lithium indium telluride in #156 by PBE → calculated band gap 0.00 eV [experimental value: LiInTe2 (chalcopyrite, I-42d): band gap 1.46 eV]
ordered MoS₁.₅Te₀.₅ in #156 by PBE+D3(BJ) → ρ 6.132 g cm⁻³, mean nearest-neighbour distance 2.458 Å, a 3.230 Å, unit-cell edge length c 12.46 Å, average Mo-site bond length (first coordination sphere) 2.411 Å
CaHf₂O₆Pb in #121 by optB86b-vdW (remark: doubtful) → average electron effective mass 0.44 m0
AlPN2, sheet, +1.6% biaxial strain in its plane by PBE+D4 → average electron effective mass 0.30 m0
As₂OTe₂ in #129 by LDA (VWN) (remark: doubtful) → DOS near EF (about ±0.2 eV) 0.152 states/eV per atom
rock-salt barium selenide, under 0.5 GPa pressure by LDA → calculated minimum direct band gap 1.952 eV [experimental value: BaSe (NaCl type, Fm-3m) at ambient pressure: smallest direct gap 3.66 eV (single crystal, 2 K, direct gap at X point)]
Ba₂O₆SbV in #123 by PET-OMat-S (machine-learned potential) → average volume per atom 14.1 Å^3/atom
CrSi in P63/mmc, spins ferromagnetic by HSE06 → highest spin magnetic moment among all atomic sites 2.555 Bohr magnetons
sodium lanthanum sulfide in #166, under 4.5 GPa pressure by PBE+D3(BJ) → average volume per atom 22.4 Å^3/atom
ClI₂Na₃ in #164 by r2SCAN → hole effective mass (harmonic mean over directions) 0.931 m0
ordered ZnTe₀.₂₅Se₀.₇₅ in #215 by Stillinger-Weber (force field) → shear modulus (VRH average) 32.85 GPa, aggregate Young's modulus Y (VRH) 85.57 GPa, second-order elastic constant C11 106.3 GPa, second-order elastic constant C12 55.05 GPa, second-order elastic constant C44 38.78 GPa, Poisson's ratio νH in the Hill approximation 0.302
MoNTi in #74 by PBEsol → ΔE vs. I-4m2 order -9.437 meV atom⁻¹
Ruddlesden-Popper strontium orthotitanate, under biaxial strain of +1% in the (110) plane by rigid-ion Morse (force field) → energy difference ΔE with respect to the unstrained lattice 2.192 meV atom⁻¹, ⟨σ∥⟩ (tension positive) 2.488 GPa
SiO2 in C2, +2.4% shear strain between [100] and [010] by PBEsol → calculated minimum direct band gap 5.732 eV [experimental value: unstrained SiO2 (P42/mnm): optical gap 8.75 eV (single crystal, 290 K, optical absorption threshold)]
SrTiO3 in Pm-3m, at 20 GPa by rigid-ion Morse (force field) → lowest q = 0 optical phonon frequency ν_opt (minus sign if imaginary) 207.4 cm-1
Na4Br3Cl in Pm-3m, +2% biaxial strain in the (001) plane by SCAN → hole effective mass (harmonic mean over directions) 1.104 m0, energy difference ΔE with respect to the unstrained lattice -0.058 meV atom⁻¹, ⟨σ∥⟩ (tension positive) 0.993 GPa